Computed values

compound	symmetry	system	theory	remark	calculated bandgap [eV]	experiment
MgZn2SSe2	I-4m2	+3% biaxial strain in the (100) plane	PBEsol+D3(BJ)	-	1.43	-
bcc lithium	-	-	HSE12s	-	0.00	band gap 0 eV (bcc, a metal, no gap)
Ga2 In2 S3 Se1	No. 160	-	rev-vdW-DF2	-	0.76	-
ordered In0.6Al0.4P	No. 160	-	HSE06	-	1.94	In0.6Al0.4P (alloy, P63mc): band gap 2.23 eV (nanostructure, 300 K, photoluminescence)
Cd1 F6 Sn1	No. 149	keeping the MgSnF6 lattice	GW (G0W0 from PBEsol)	-	7.17	-
Ag2 S1 Sn1 Te2	No. 156	-	r2SCAN+SOC	-	0.00	-
MnTe (manganese telluride)	No. 36	+2.4% strain applied along the [100] axis	LDA (VWN)	-	0.94	unstrained MnTe (NiAs type, P63/mmc): optical gap 1.3 eV (approximate value)
As2 Hf1 Ti2 Zr1	No. 107	-	rMS-RPBEl	-	0.00	-
As3 Sb1 Se2 Te4	No. 160	-	evGW0@r2SCAN	doubtful	0.35	-
Ag3Tl2BiO6	C2/m	+1.6% biaxial strain in the (100) plane	HSE06	-	2.05	-
ordered Sn0.125Ge0.25Si0.625	No. 111	-1% strain applied along the [001] axis	HSE06	-	0.63	-
Pd1 Rh1 Y1 Zn1	No. 216	-	PBEsol+SOC	-	0.00	-
Ga4AlAs3N2	C2	at 8 GPa	HISS	-	1.94	-
Ba1 La2 O6 Sn1	No. 146	-	r²SCAN	-	3.82	-
Cu3 Hg2 S3 Te2	No. 160	-	HSE06	-	0.00	-
Sr3SbBr3	Pm-3m	on the lattice of Sr3AsBr3	PBEsol	-	1.14	-